First-principles data

Task: estimate the r2SCAN+U, with HSE06's ε∞ result for Cr8Fe3MgO16 in P-4m2, #115.
Answer: max. k_t² 0.0 %, maximum longitudinal piezoelectric voltage coefficient 4.3 mV m/N, maximum energy harvesting figure of merit e31,f²/ε 0.2 GPa and maximum thickness-shear mode (TSM) coupling k² 0.1 %

Task: estimate the r2SCAN+rVV10 result for OTeZr in P4/nmm, #129.
Answer: G 38 GPa and modulus of elasticity 92 GPa

Q: What does HSE06+D3 give for PbSnO3 (lead metastannate) in R-3, #148?
A: The calculated smallest direct gap is 4.26 eV and the crystal density is 7.70 g/cc.
Experiment gives PbSnO3 (phase not stated) a density of 8.1 g/cm³. Experiment gives PbSnO3 (Fd-3m) a band gap of 2.8 eV (powder, UV-vis diffuse reflectance).

Q: What does HSE06 give for MoO12Sc6 in R-3, #148?
A: The calculated smallest direct gap is 4.06 eV, the calculated E_g (with SOC) is 3.95 eV, the crystal density is 4.33 g/cc and the formation energy ΔE_cp relative to the most competing phases is 38 meV/atom.